First-principles data

| formula | space group | case | method | remark | result | expt. |
|---|---|---|---|---|---|---|
| TiPo | P6<sub>3</sub>/mmc, hexagonal | - | N12 | - | mean Fermi speed 1.369 10⁵ m/s | - |
| silicon diselenide (SiSe<sub>2</sub>) | P-3m1, trigonal | - | r²SCAN+D3(BJ) | - | elastic stiffness c33 33.09 GPa; elastic stiffness c44 9.82 GPa; VRH Poisson's ratio 0.220 | - |
| N2Te3O | Cc | - | HSEsol | - | calculated band gap 0.00 eV | - |
| CrAu5 | Cmmm | - | DFT (r2SCAN) | - | average DOS within approximately ±0.2 eV of the Fermi level 0.306 states/eV per atom; spin polarisation near the Fermi level -4.63 %; maximum local spin moment 3.914 Bohr magnetons | - |
| C2H2Cl4 | P21/c | - | r²SCAN+D3(BJ) | - | volume 17.8 A^3/atom | - |
| BeO | P42/mnm | - | GW (G0W0 from PBEsol) | - | calculated minimum vertical band gap 9.988 eV | BeO (P63mc): band gap = 10.6 eV |
| ordered PbSe<sub>0.5</sub>S<sub>1.5</sub> | Cmmm, orthorhombic | - | DFT (PBEsol) | - | average DOS within approximately ±0.4 eV of the Fermi level 0.064 states/eV per atom; ΔE vs. Fmm2 order -2.330 meV per atom | - |
| AlPt | P6<sub>3</sub>/mmc, hexagonal | - | DFT (PBEsol) | - | volume 16.5 A^3/atom | - |
| La4Ti3O12 | R-3 | - | MACE-MPA-0+D3(BJ) (machine-learned potential) | - | volume 12.3 A^3/atom | volume = 12.33 Å³/atom (diffraction) |
| zinc-blende Si<sub>0.5</sub>Sn<sub>0.5</sub> | - | ε<sub>biax</sub> = +1.5% in the (111) plane, all other strains zero | DFT (r2SCAN) | - | directionally averaged hole effective mass (harmonic mean) 0.095 m₀; E<sub>strain</sub> 5.957 meV per atom; mean biaxial stress (tension positive) 2.266 GPa | - |
| C16H28CuN2O2 | C2/c | -1.5% biaxial strain in the (100) plane | HSE06+D3 | - | maximum local spin moment 0.692 Bohr magnetons | - |
| FeCuBr<sub>2</sub>I<sub>2</sub> | P1, triclinic | (010) biaxial strain, ε = -1% | hybrid DFT (HSE06) | doubtful | electron effective mass m* 6.73 m₀ | - |